First-principles data

## Mg2FePt9 (P4/mmm)
r²SCAN results
shear modulus: 89.5 GPa
elastic modulus (E): 236 GPa
Poisson ratio (ν): 0.32
density: 17.2 g cm⁻³
K: 218 GPa
universal anisotropic index: 0.45

## SnV4S8 (F-43m)
r²SCAN results
shear modulus: 38.6 GPa
elastic modulus (E): 95.3 GPa
Poisson ratio (ν): 0.24
density: 3.86 g cm⁻³
K: 60.1 GPa
universal anisotropic index: 0.25

## LiSrAl3N4 (P-1)
r²SCAN results
shear modulus: 98.6 GPa
elastic modulus (E): 239 GPa
Poisson ratio (ν): 0.21
density: 3.72 g cm⁻³
K: 139 GPa
universal anisotropic index: 0.08
expt.: density = 3.67 g/cm³ (Eu2+-activated phosphor)

## tetragonal LaRhIrGa<sub>2</sub> (P4/nmm)
r²SCAN results
shear modulus: 34.1 GPa
elastic modulus (E): 94.5 GPa
Poisson ratio (ν): 0.38
density: 10.1 g cm⁻³
K: 136 GPa
universal anisotropic index: 0.05

## monoclinic NdP<sub>5</sub> (P2<sub>1</sub>/m)
r²SCAN results
shear modulus: 38.5 GPa
elastic modulus (E): 96.5 GPa
Poisson ratio (ν): 0.25
density: 3.83 g cm⁻³
K: 60.7 GPa
universal anisotropic index: 0.72

## orthorhombic Ti<sub>4</sub>SiN<sub>2</sub> (Cmcm)
r²SCAN results
shear modulus: 118 GPa
elastic modulus (E): 297 GPa
Poisson ratio (ν): 0.26
density: 4.86 g cm⁻³
K: 205 GPa
universal anisotropic index: 0.36

## tetragonal Sr<sub>2</sub>TaNb<sub>4</sub>O<sub>9</sub> (P4/mmm)
r²SCAN results
shear modulus: 110 GPa
elastic modulus (E): 280 GPa
Poisson ratio (ν): 0.27
density: 6.98 g cm⁻³
K: 197 GPa
universal anisotropic index: 0.51

## monoclinic Mn<sub>2</sub>VSbO<sub>6</sub> (P2<sub>1</sub>/c)
r2SCAN+U results
shear modulus: 83.8 GPa
elastic modulus (E): 219 GPa
Poisson ratio (ν): 0.31
density: 5.80 g cm⁻³
K: 186 GPa
universal anisotropic index: 0.06

## orthorhombic Sc<sub>2</sub>GaS (Cmcm)
r²SCAN results
shear modulus: 60.5 GPa
elastic modulus (E): 149 GPa
Poisson ratio (ν): 0.23
density: 4.25 g cm⁻³
K: 93.2 GPa
universal anisotropic index: 0.78

## triclinic C<sub>24</sub>H<sub>21</sub>F<sub>2</sub>NO<sub>3</sub> (P1)
r2SCAN+rVV10 results
shear modulus: 6.5 GPa
elastic modulus (E): 16.9 GPa
Poisson ratio (ν): 0.30
density: 1.47 g cm⁻³
K: 11.9 GPa
universal anisotropic index: 2.8

## tetragonal SrAg<sub>2</sub>V<sub>4</sub>O<sub>12</sub> (P4/nbm)
r²SCAN results
shear modulus: 22.2 GPa
elastic modulus (E): 59.2 GPa
Poisson ratio (ν): 0.33
density: 4.20 g cm⁻³
K: 59.2 GPa
universal anisotropic index: 0.08

## trigonal cesium bismuth bromide (P-3m1)
r2SCAN+rVV10 results
shear modulus: 8.3 GPa
elastic modulus (E): 21.1 GPa
Poisson ratio (ν): 0.28
density: 4.82 g cm⁻³
K: 15.8 GPa
universal anisotropic index: 0.04
expt.: density = 4.65 g/cm³, bulk modulus = 12 GPa (powder, synchrotron XRD in diamond anvil cell)

## monoclinic Nb<sub>7</sub>P<sub>4</sub> (C2/m)
r²SCAN results
shear modulus: 112 GPa
elastic modulus (E): 285 GPa
Poisson ratio (ν): 0.27
density: 7.41 g cm⁻³
K: 211 GPa
universal anisotropic index: 0.10

## Ca2NiPt3Al4 (P-4m2)
r²SCAN results
shear modulus: 22.7 GPa
elastic modulus (E): 63.7 GPa
Poisson ratio (ν): 0.40
density: 7.59 g cm⁻³
K: 106 GPa
universal anisotropic index: 1.2

## CsCrCl3 (C2/c)
r2SCAN+U+rVV10 results
shear modulus: 9.3 GPa
elastic modulus (E): 24.1 GPa
Poisson ratio (ν): 0.29
density: 3.53 g cm⁻³
K: 19.2 GPa
universal anisotropic index: 1.5

## tetragonal Ca<sub>5</sub>Ag<sub>2</sub>Au (I4/mcm)
r²SCAN results
shear modulus: 13.0 GPa
elastic modulus (E): 34.7 GPa
Poisson ratio (ν): 0.34
density: 4.44 g cm⁻³
K: 35.4 GPa
universal anisotropic index: 0.43

## PdPt2F9 (C2)
r²SCAN results
shear modulus: 11.5 GPa
elastic modulus (E): 29.7 GPa
Poisson ratio (ν): 0.30
density: 6.73 g cm⁻³
K: 18.8 GPa
universal anisotropic index: 22

## orthorhombic CrRuIr<sub>2</sub> (Pmm2)
r²SCAN results
shear modulus: 186 GPa
elastic modulus (E): 461 GPa
Poisson ratio (ν): 0.24
density: 16.4 g cm⁻³
K: 290 GPa
universal anisotropic index: 0.11

## cubic MgRuRhGe (F-43m)
r²SCAN results
shear modulus: 98.7 GPa
elastic modulus (E): 253 GPa
Poisson ratio (ν): 0.28
density: 9.07 g cm⁻³
K: 192 GPa
universal anisotropic index: 0.02

## tetragonal ZnBeGe<sub>2</sub>N<sub>4</sub> (I-4)
r²SCAN results
shear modulus: 124 GPa
elastic modulus (E): 308 GPa
Poisson ratio (ν): 0.24
density: 5.59 g cm⁻³
K: 196 GPa
universal anisotropic index: 0.75

## LaY2Ir2PtZn3 (Amm2)
r²SCAN results
shear modulus: 37.4 GPa
elastic modulus (E): 101 GPa
Poisson ratio (ν): 0.35
density: 10.2 g cm⁻³
K: 110 GPa
universal anisotropic index: 0.47

## orthorhombic YSc<sub>2</sub>Pt (Cmcm)
r²SCAN results
shear modulus: 25.2 GPa
elastic modulus (E): 67.8 GPa
Poisson ratio (ν): 0.34
density: 6.50 g cm⁻³
K: 71.4 GPa
universal anisotropic index: 0.28

## monoclinic Pd<sub>8</sub>Cu<sub>3</sub> (C2/m)
r²SCAN results
shear modulus: 50.2 GPa
elastic modulus (E): 138 GPa
Poisson ratio (ν): 0.37
density: 11.2 g cm⁻³
K: 178 GPa
universal anisotropic index: 1.8

## orthorhombic Zn<sub>2</sub>GaO<sub>2</sub>N (Cmc2<sub>1</sub>)
r²SCAN results
shear modulus: 60.3 GPa
elastic modulus (E): 161 GPa
Poisson ratio (ν): 0.33
density: 5.83 g cm⁻³
K: 160 GPa
universal anisotropic index: 0.20

## hexagonal NbMoSe<sub>4</sub> (P-6m2)
r2SCAN+rVV10 results
shear modulus: 27.6 GPa
elastic modulus (E): 69.3 GPa
Poisson ratio (ν): 0.26
density: 6.51 g cm⁻³
K: 34.5 GPa
universal anisotropic index: 4.8

## TaNb6Ge (R-3m)
r²SCAN results
shear modulus: 45.1 GPa
elastic modulus (E): 125 GPa
Poisson ratio (ν): 0.38
density: 9.56 g cm⁻³
K: 179 GPa
universal anisotropic index: 0.96

## Ba2ZnSi2 (C2/m)
r²SCAN results
shear modulus: 24.9 GPa
elastic modulus (E): 60.7 GPa
Poisson ratio (ν): 0.22
density: 4.62 g cm⁻³
K: 36.0 GPa
universal anisotropic index: 0.49

## tetragonal La<sub>2</sub>Ir<sub>4</sub>SnSi<sub>3</sub> (P-4m2)
r²SCAN results
shear modulus: 67.5 GPa
elastic modulus (E): 179 GPa
Poisson ratio (ν): 0.32
density: 11.2 g cm⁻³
K: 168 GPa
universal anisotropic index: 0.09

## CaScAuZn (P4mm)
r²SCAN results
shear modulus: 35.0 GPa
elastic modulus (E): 88.8 GPa
Poisson ratio (ν): 0.27
density: 6.78 g cm⁻³
K: 63.5 GPa
universal anisotropic index: 0.30

## monoclinic chromium trioxide (C2/c)
r2SCAN+rVV10 results
shear modulus: 9.0 GPa
elastic modulus (E): 23.6 GPa
Poisson ratio (ν): 0.31
density: 2.92 g cm⁻³
K: 14.9 GPa
universal anisotropic index: 13
expt.: CrO3 (orthorhombic, Ama2): density = 2.82 g/cm³ (X-ray)

## B3H12KZn (R3, No. 146)
r²SCAN results
shear modulus: 2.0 GPa
elastic modulus (E): 5.5 GPa
Poisson ratio (ν): 0.38
density: 1.27 g cm⁻³
K: 7.7 GPa
universal anisotropic index: 10

## monoclinic Ba<sub>3</sub>Ag<sub>2</sub>In<sub>4</sub> (C2/m)
r²SCAN results
shear modulus: 17.8 GPa
elastic modulus (E): 45.0 GPa
Poisson ratio (ν): 0.26
density: 6.30 g cm⁻³
K: 29.6 GPa
universal anisotropic index: 0.58